Computed values

- Br1 Cd2 Cl1 F4 Na2 [I4mm, No. 107]: SevenNet-0 (machine-learned potential) average volume per atom 21 Å³/atom
- H2 K2 Se1 [C2/c, No. 15]: PBEsol+SOC average volume per atom 22 Å³/atom
- Cd2 In1 N1 [P63/mmc, No. 194]: PBEsol average volume per atom 19 Å³/atom
- Ga4 Sb2 Sn1 Te1 [I-42m, No. 121]: LDA average volume per atom 28 Å³/atom
- Ba1 Sb2 Sn1 Zn1 [Cmc21, No. 36], at 2 GPa: BEEF-vdW average volume per atom 31 Å³/atom
- AgCu2Ga [P4/mmm]: SCAN average volume per atom 14 Å³/atom
- Fe4RuIrAl6 [I4/mmm]: HSE06 (remark: doubtful) average volume per atom 13 Å³/atom
- Ac1 As3 N1 P1 Zn2 [Cm, No. 8]: PBEsol average volume per atom 21 Å³/atom
- H2 Hf1 Se1 [R3m, No. 160], -1.5% isotropic strain within the (0001) plane: HSE06 average volume per atom 12 Å³/atom
- TaV5N3 [Cm]: r2SCAN average volume per atom 11 Å³/atom
- Cd3 Ga1 In2 P3 Se3 [Cm, No. 8], at 3 GPa: MACE-MPA-0+D3(BJ) (machine-learned potential) average volume per atom 25 Å³/atom
- Ca1 Mo2 O5 [P21/m, No. 11], +3% isotropic strain within the (100) plane: PBEsol (remark: doubtful: it relaxed to a cell whose proportions differ from the given one's by over 8%) average volume per atom 13 Å³/atom
- As1 Na1 Zn1 [P-6m2, No. 187]: LDA average volume per atom 21 Å³/atom
- wurtzite CdSe [P63mc], -2% biaxial strain in the (10-10) plane: PET-OMat-S (machine-learned potential) average volume per atom 29 Å³/atom [measured: unstrained CdSe (P63mc): volume = 28.05 Å³/atom (diffraction)]
- Fe2 Ir1 Ru1 Si4 Sr2 [C222, No. 21]: HSEsol (remark: doubtful) average volume per atom 17 Å³/atom
- Mn1 Pt5 [Cmmm, No. 65], +1% isotropic strain within the (010) plane: HSE06 average volume per atom 15 Å³/atom